First-principles data

hybrid DFT (HSE06) predicts that a substitutional Au impurity at the Cd site (Au_Cd) in CdBeSi2As4 (space group I-4, No. 82) (1 out of 4) has a calculated largest energy gap near the Fermi level of 1.430 eV and a calculated energy gap between occupied and unoccupied states of 0.000 eV. DFT (PBEsol) predicts that Al5P3Sb2 (space group Imm2) (remark: doubtful) has an electron effective mass m* of 0.33 mₑ. DFT (r2SCAN) predicts that AuCuGa2O4 (space group P-6m2) has a cell parameter a of 2.986 angstrom, a c-axis lattice parameter of 11.88 angstrom, a density of 8.402 g/cm^3, a mean nearest-neighbor separation of 1.949 angstrom and a shortest interatomic distance d_min of 1.849 angstrom. TASK gives Sn substituting for Ga (site 1 of 2) in Ga2B3N5 (space group Cm) (1 in 6) a calculated largest energy gap near the Fermi level of 2.812 eV and a calculated energy gap between occupied and unoccupied states of 0.000 eV. mTASK gives Cl substituting for B (site 2 of 4) in B3Si (space group Imma) (1 in 48) a calculated largest energy gap near the Fermi level of 0.543 eV and a calculated energy gap between occupied and unoccupied states of 0.419 eV. As measured, undoped B3Si (Imma) has a band gap of 2.0 eV (diffuse reflectance). DFT (PBEsol) gives Cd2SnS4 (space group I-42m) a hole effective mass mh* harmonically averaged over directions of 0.441 mₑ. hybrid DFT (HSE06) gives Cu6CaGe2 (space group P4/mmm, No. 123) a calculated band gap of 0.0 eV. PBEsol+D3 gives AlSr3O (space group Pm-3m, No. 221) an atomic volume of 26 A^3/atom. DFT (r2SCAN) gives the (10-10) surface of Li3LaAs2 (space group P-3m1) (18.7 Å film) a conduction band minimum below the vacuum level of 3.5 eV. GAM gives a substitutional Tl impurity at the Al site (Tl_Al) (site 2 of 2) in ordered Sc3In0.25Al0.75 (space group P4/mmm, No. 123) (1 out of 6) (remark: doubtful: it includes the strain energy of another functional's geometry) a substitution energy E_sub of 0.7 eV. DFT (PBEsol) predicts that a substitutional Pd impurity at the Co site (Pd_Co) (site 2 of 4) in InCo8Zr3 (space group P3m1, No. 156) (1 out of 24) has a substitution energy E_sub of -0.2 eV. DFT (PBEsol) predicts that La4P4SeS3 (space group Pmn21, No. 31) has an electron effective mass m* of 0.33 mₑ. DFT (LDA) predicts that Ni2Co2Fe (11-20) (space group R3m, No. 160) (4.9 Å thick layer) has a vacuum work function of 4.3 eV. DFT (r2SCAN) predicts that HfTi2MoN4 (space group P2/m) has an atomic volume of 10 A^3/atom. DFT (PBEsol) gives Y2Ba2O5 (010) (space group C2/m, No. 12) (6.4 Å thick layer) an ionization potential of 3.4 eV. DFT (r2SCAN) gives ordered Ba0.5Ca0.5As (11-20) (space group P-6m2, No. 187) (9.5 Å thick layer) a mean nearest-neighbor separation of 2.804 angstrom, a distance between the top and bottom atomic planes of the slab of 7.292 angstrom and a shortest interatomic distance d_min of 2.531 angstrom. hybrid DFT (HSE06) predicts that the (001) surface of CuZrF6 (space group C2/m) (12.4 Å film) (remark: doubtful) has a net magnetic moment μ of 0.1 μ_B/atom. hybrid DFT (HSE06) predicts that a substitutional Fe impurity at the Co site (Fe_Co) (site 1 of 4) in Pd2Co3 (space group P-6m2, No. 187) (x_Fe = 16.7%) has a DOS within ~0.4 eV of EF of 0.376 states/eV per atom, a spin polarisation of the electronic states near the Fermi level of -41.25 %, a total spin moment ms of the cell of 14.26 μB and a highest spin magnetic moment among all atomic sites of 3.199 μB. DFT (r2SCAN) gives NbHfCN (space group P4mm, No. 99) a heat of formation of -1.2 eV per atom. PET-OMat-S (machine-learned potential) gives NiRu3Mo2 (space group P3m1, No. 156) (remark: without LO-TO splitting) a highest Γ-point phonon frequency of 244 cm⁻¹. DFT (PBEsol) predicts that BiMgCa (space group I4/mmm, No. 139) has a heat of formation of -0.6 eV per atom. SevenNet-0 (machine-learned potential) predicts that lautite (CuAsS) has an atomic volume of 20 A^3/atom. As measured, it has a volume of 19.35 Å³/atom (298 K, diffraction). DFT (r2SCAN) predicts that Ge substituting for Bi in Ga2AsBi (space group I-42d) (10% Ge) (remark: doubtful: the k-mesh, or the interpolation on it, may be too coarse) has a volume change per atom of -1.972 %. hybrid DFT (HSE06) gives GaLiK2As2 (space group Cmce, No. 64) (remark: doubtful: it includes the strain energy of another functional's geometry) a heat of formation of -0.7 eV per atom. DFT (PBEsol) gives MgTi (space group P4/nmm) a DOS within ~0.4 eV of EF of 0.683 states/eV per atom. DFT (LDA) gives a substitutional Sc impurity at the Ca site (Sc_Ca) in GaCaSrSi (space group Amm2, No. 38) (1 out of 7) a DOS within ~0.4 eV of EF of 0.453 states/eV per atom. SCAN predicts that a substitutional Si impurity at the Sn site (Si_Sn) in delta-SnAu (space group P63/mmc, No. 194) (x_Si = 6.25%) has a DOS within ~0.4 eV of EF of 0.300 states/eV per atom. DFT (PBEsol) gives Ag3Co4Ir (11-20) (space group P3m1, No. 156) (4.0 Å thick layer) a net magnetic moment μ of 1.0 μ_B/atom. DFT (r2SCAN) predicts that a neutral Pt vacancy in Pt2Pd9Ag (space group P4/mmm) (24-atom cell) has an average outward relaxation of the first-neighbor shell around the defect of -0.032 angstrom and a maximum atomic displacement in the host lattice of 0.056 angstrom. hybrid DFT (HSE06) gives a substitutional B impurity at the C site (B_C) in Al2V3C (space group P4132, No. 213) (1 out of 4) a DOS within ~0.4 eV of EF of 0.359 states/eV per atom. SevenNet-l3i5 (machine-learned potential) predicts that VMnRbCl6 (space group P312, No. 149) has a heat of formation of -1.4 eV per atom. r2SCAN+rVV10 predicts that hexagonal Laves phase Fe2Hf (10-10) (4.2 Å thick layer) has a vacuum work function of 3.8 eV.